Q: What does DFT (r2SCAN) give for Sc₂TiCu (P4/mmm, tetragonal) (uniaxial strain ε = -1.5% along [001])?
A: The cell volume per atom is 18.8 Å³ per atom.

Q: What does DFT-PBEsol give for Ag₂SiTe₃ (Imm2, orthorhombic)?
A: The cell volume per atom is 29.5 Å³ per atom.

Task: estimate the BEEF-vdW result for ZrSe₃ (Cmcm, orthorhombic) (P = 1 GPa).
Answer: cell volume per atom 25.1 Å³ per atom
Experiment gives ZrSe3 (P21/m) at ambient pressure a volume of 23.89 Å³/atom (diffraction).

Task: estimate the DFT (r2SCAN) result for Mn5Ir (Amm2).
Answer: cell volume per atom 11.1 Å³ per atom

Q: What does optB88-vdW give for GaInPAs (I-4m2)?
A: The cell volume per atom is 25.6 Å³ per atom.

Q: What does PET-MAD-S 1.6+D3(BJ) (machine-learned potential) give for C7H7ClO4 (P-1) (at 1 GPa)?
A: The cell volume per atom is 9.3 Å³ per atom.
Measurements on C7H7ClO4 (P-1) at ambient pressure find a volume of 10.36 Å³/atom (120 K, diffraction).

Q: What does DFT-PBEsol give for MgHfRh4Zn2 (P4/mmm) (P4/mmm order with 67% unlike pairs)?
A: The cell volume per atom is 14.3 Å³ per atom.

Q: What does PET-MAD-S 1.6 (machine-learned potential) give for PdAl2 (Fm-3m) (at 8 GPa)?
A: The cell volume per atom is 16.2 Å³ per atom.